Simulation summary

Calculations on Ca3BN3 (space group No. 123) with DFT-r2SCAN yield a mean atomic volume of 14.6 A^3/atom. As measured, Ca3BN3 (P4/mmm) has a volume of 14.78 Å³/atom (diffraction). Calculations on Ni3Gd (space group No. 194) with DFT-r2SCAN yield a mean atomic volume of 14.3 A^3/atom. Experiment gives Ni3Gd (R-3m) a volume of 14.70 Å³/atom (diffraction). With DFT-r2SCAN, we obtain for TaO2I (space group No. 63) a mean atomic volume of 19.7 A^3/atom. Calculations on GaCo7Lu4 (space group No. 166) with DFT-r2SCAN yield a mean atomic volume of 15.1 A^3/atom. With r²SCAN+rVV10, we obtain for ReNbO6 (space group No. 2) a mean atomic volume of 12.4 A^3/atom. With DFT-HSE06, we obtain for KBiO3 (potassium bismuthate) (space group No. 167) a mean atomic volume of 17.1 A^3/atom. Calculations on Zr4ZnN3 (space group No. 194) with DFT-r2SCAN yield a mean atomic volume of 14.1 A^3/atom. With DFT-r2SCAN, we obtain for IrYH6 (space group No. 166) a mean atomic volume of 8.4 A^3/atom.